Simulation summary

evGW0@r²SCAN predicts that Al2ZrO5 (Cmcm) (biaxial ε_∥ = -1%, (001) plane) has a calculated band gap E_g of 7.50 eV.
DFT-LDA gives BaMgO2 (P4/nmm) an atomic volume of 14.6 Å³ per atom.
DFT-LDA gives Bi2P2Te4I3Br (Cm) (remark: doubtful: it includes the strain energy of another functional's geometry) a heat of formation of -0.31 eV/atom.
HISS gives HfPd2 (P6/mmm) a calculated band gap E_g of 0.00 eV.
PET-OMAD-S (machine-learned potential) gives Sr4SbPBr2 (I-4m2) a heat of formation of -1.56 eV/atom.
HSE06 hybrid DFT gives MnGaGe (P4/nmm) (biaxial ε_∥ = -3.6%, (100) plane) a calculated band gap E_g of 0.00 eV.
r2SCAN meta-GGA gives CuAgB2S2Se2 (C2) a heat of formation of -0.25 eV/atom.
AM05 predicts that Ca3MgO (Pm-3m) (constrained to the Ba3MgO lattice) has an average DOS within approximately ±0.2 eV of the Fermi level of 0.562 states/eV per atom.
DFT (PBEsol) gives GeSi5 (Imm2) (uniaxial strain ε = +1% along [001]) an atomic volume of 20.5 Å³ per atom.
DFT (PBEsol) predicts that Ti6PtGa (Pm-3) has a heat of formation of -0.52 eV/atom.
Experimentally, BiSI (Pnma) has a volume of 29.62 Å³/atom (diffraction). optB88-vdW predicts that BiSI (P21/m) has an atomic volume of 35.1 Å³ per atom.
DFT (PBEsol) predicts that MoRu4Co (R3) (biaxial ε_∥ = -0.8%, (0001) plane) has an atomic volume of 13.0 Å³ per atom.
r2SCAN meta-GGA predicts that K2AlTlI6 (R3) (constrained to the K2ScTlI6 lattice) (remark: without LO-TO splitting) has a highest optical phonon frequency at Γ of 204 cm⁻¹.
PET-MAD-S 1.6 (machine-learned potential) predicts that Mg2Sc2Zn (I4/mmm) (remark: doubtful: it relaxed to a cell whose proportions differ from the given one's by over 8%) has an atomic volume of 21.3 Å³ per atom.
DFT-LDA gives Ti4GaC2Se (P-6m2) a heat of formation of -1.04 eV/atom.
SevenNet-l3i5 (machine-learned potential) gives Ga7P2As2Sb3 (R3m) an atomic volume of 25.0 Å³ per atom.